{"compound": "Pb2TiSnO6", "space_group": "P4/mmm", "method": "DFT (PBE)", "volume [Å^3/atom]": 13.3}
{"compound": "AgCuAs2S2", "space_group": "Pmn2_1", "system": "under uniaxial strain of -0.5% in the [100] direction", "method": "DFT (PBEsol)", "volume [Å^3/atom]": 20.7}
{"compound": "RuCo2NiSi8", "space_group": "C2/m", "system": "under 9 GPa pressure", "method": "GFN1-xTB (tight binding)", "volume [Å^3/atom]": 13.8}
{"compound": "ordered W0.375Mo0.625N", "space_group": "P-6m2", "system": "under 10 GPa pressure", "method": "MACE-MPA-0 (machine-learned potential)", "volume [Å^3/atom]": 9.7}
{"compound": "HfSnSe4", "space_group": "R-3m", "method": "PET-OMAD-S (machine-learned potential)", "volume [Å^3/atom]": 23.6}
{"compound": "Zr2N2O", "space_group": "I4/mmm", "method": "MACE-MPA-0 (machine-learned potential)", "volume [Å^3/atom]": 18.3}
{"compound": "ordered PdSe1.5S0.5", "space_group": "Pc", "system": "under 2 GPa pressure", "method": "rev-vdW-DF2", "volume [Å^3/atom]": 19.1}
{"compound": "Al3GaN4", "space_group": "Pm", "method": "PET-MAD-S 1.6 (machine-learned potential)", "volume [Å^3/atom]": 10.7}
{"compound": "3C-carborundum", "method": "SCAN", "volume [Å^3/atom]": 10.4, "measured": "volume 10.35 Å³/atom (diffraction)"}
{"compound": "Fe6PtMn", "space_group": "P4/mmm", "method": "DFT (PBEsol)", "volume [Å^3/atom]": 11.6}
{"compound": "ferric oxychloride", "space_group": "P2/c", "system": "under uniaxial strain of -1.5% in the [100] direction", "method": "rVV10", "volume [Å^3/atom]": 16.1, "measured": "unstrained FeOCl (Pmmn): volume 16.47 Å³/atom (diffraction)"}
{"compound": "ordered Hg0.5Zn0.5S0.5Se0.5", "space_group": "P3m1", "system": "-0.5% isotropic strain within the (11-20) plane", "method": "Stillinger-Weber (force field)", "volume [Å^3/atom]": 23.6}
{"compound": "Al2Cu", "space_group": "P4/mmm", "method": "EAM (force field)", "volume [Å^3/atom]": 17.3, "measured": "Al2Cu (I4/mcm): volume 14.96 Å³/atom (diffraction)"}
{"compound": "germanium(IV) selenide", "space_group": "I-42d", "method": "DFT (PBE)", "volume [Å^3/atom]": 29.4}
{"compound": "Ti4WC5", "space_group": "R-3m", "system": "under uniaxial strain of +1% in the [0001] direction", "method": "DFT (PBEsol)", "volume [Å^3/atom]": 10.0}
{"compound": "elemental iron", "space_group": "Im-3m", "method": "DFT (PBE)", "volume [Å^3/atom]": 11.5, "measured": "volume 11.64 Å³/atom (10 K, diffraction)"}
{"compound": "ordered Mg0.5Cd0.5Te", "space_group": "P-4m2", "method": "PET-OMat-S (machine-learned potential)", "volume [Å^3/atom]": 35.4}
{"compound": "bcc elemental rubidium", "method": "DFT (PBE)", "volume [Å^3/atom]": 90.7, "measured": "volume 87.10 Å³/atom (5 K, diffraction)"}
{"compound": "Cu2AsBr", "space_group": "P3m1", "system": "under uniaxial strain of -3% in the [11-20] direction", "method": "SevenNet-0 (machine-learned potential)", "volume [Å^3/atom]": 20.5}
{"compound": "NbW3S8", "space_group": "P-6m2", "method": "GFN1-xTB (tight binding)", "volume [Å^3/atom]": 16.9}
{"compound": "ordered In0.5Al0.5P0.5As0.5", "space_group": "R3m", "system": "+3% isotropic strain within the (0001) plane", "method": "optB88-vdW", "volume [Å^3/atom]": 26.2}
{"compound": "ordered Sn0.5Si0.5O2", "space_group": "F-43m", "method": "DFT (PBE)", "volume [Å^3/atom]": 22.8}
{"compound": "Co2NiSi6", "space_group": "P-3m1", "system": "-1.2% isotropic strain within the (11-20) plane", "method": "GFN1-xTB (tight binding)", "volume [Å^3/atom]": 13.8}
{"compound": "bismuth oxysulphide", "space_group": "I4/mmm", "method": "PET-OMat-S (machine-learned potential)", "volume [Å^3/atom]": 18.1}